DFT results

When Ti3B4Sb in P-6m2 is calculated with GGA-PBEsol, the electrical resistivity at 300 K is 18.2 micro-ohm cm.
When BiHgNa in F-43m is calculated with GGA-PBEsol, the electrical resistivity at 300 K is 19.2 micro-ohm cm.
When Al6GaAg in P-6m2 is calculated with GGA-PBEsol, the electrical resistivity at 300 K is 7.6 micro-ohm cm.
We ran GGA-PBEsol on Sc2NF2 in P-3m1 and found that its electrical resistivity at 300 K is 24.2 micro-ohm cm.
When Cd2CsSb2 in I4/mmm is calculated with GGA-PBEsol, the electrical resistivity at 300 K is 60.6 micro-ohm cm.
We ran GGA-PBEsol on NaTi2CO2 in P-3m1 and found that its electrical resistivity at 300 K is 24.6 micro-ohm cm.
When InCuPd2 in I4/mmm is calculated with GGA-PBEsol, the electrical resistivity at 300 K is 3.5 micro-ohm cm.
When Ni2SrGe in P63/mmc is calculated with r²SCAN, the electrical resistivity at 300 K is 11.4 micro-ohm cm.
When Ni2MgSi in Fm-3m is calculated with r²SCAN, the electrical resistivity at 300 K is 9.6 micro-ohm cm.
We ran r²SCAN on CuScP2 in P21/m and found that its electrical resistivity at 300 K is 36.8 micro-ohm cm.
When MgAg7 in P4/mmm is calculated with GGA-PBEsol, the electrical resistivity at 300 K is 2.7 micro-ohm cm.
When rhenium trioxide in P6322 is calculated with GGA-PBEsol, the electrical resistivity at 300 K is 14.7 micro-ohm cm. Measurements on ReO3 (Pm-3m) find a resistivity of 6.95 μΩ cm (300 K).
When Co2ThB2 in I4/mmm is calculated with GGA-PBEsol, the electrical resistivity at 300 K is 11.2 micro-ohm cm.
When Al2Zn2AgIr3 in P4/mmm is calculated with GGA-PBEsol, the electrical resistivity at 300 K is 6.2 micro-ohm cm.
When ZnMg4Sr in Cmcm is calculated with r²SCAN, the electrical resistivity at 300 K is 10.4 micro-ohm cm.
We ran r²SCAN on Pt5MgSe in P4/mmm and found that its electrical resistivity at 300 K is 24.8 micro-ohm cm.
When RhBaH2 in P4/mmm is calculated with r²SCAN, the electrical resistivity at 300 K is 5.8 micro-ohm cm.
When Cu3Ca2NaSb3 in P-6m2 is calculated with GGA-PBEsol, the electrical resistivity at 300 K is 21.5 micro-ohm cm.
When Zr4BN3 in Pm-3m is calculated with r²SCAN, the electrical resistivity at 300 K is 23.5 micro-ohm cm.
When LaRhSi3 in I4mm is calculated with r²SCAN, the electrical resistivity at 300 K is 30.2 micro-ohm cm.
When Al2Cd2La in I4/mmm is calculated with GGA-PBEsol, the electrical resistivity at 300 K is 24.8 micro-ohm cm.
We ran r²SCAN on RbRu2P2 in I4/mmm and found that its electrical resistivity at 300 K is 22.7 micro-ohm cm.
When ZnTi3N in Cmcm is calculated with r²SCAN, the electrical resistivity at 300 K is 44.1 micro-ohm cm.
We ran r²SCAN on TiThGe3 in P63/mmc and found that its electrical resistivity at 300 K is 41.5 micro-ohm cm.
When NbZrCAs in P-3m1 is calculated with GGA-PBEsol, the electrical resistivity at 300 K is 17.6 micro-ohm cm.
We ran r²SCAN on MgNiAs in P4/nmm and found that its electrical resistivity at 300 K is 33.9 micro-ohm cm.
We ran r²SCAN on PdLi2Sb in F-43m and found that its electrical resistivity at 300 K is 14.2 micro-ohm cm.
When ThPtGa in P-62m is calculated with GGA-PBEsol, the electrical resistivity at 300 K is 42.5 micro-ohm cm.
We ran r²SCAN on OsTcWSc in F-43m and found that its electrical resistivity at 300 K is 9.2 micro-ohm cm.
When Zr2SbP in P63/mmc is calculated with GGA-PBEsol, the electrical resistivity at 300 K is 26.5 micro-ohm cm.
We ran GGA-PBEsol on BeZrSi in P63/mmc and found that its electrical resistivity at 300 K is 14.8 micro-ohm cm.
We ran r²SCAN on BeSrSi in P63/mmc and found that its electrical resistivity at 300 K is 44.8 micro-ohm cm.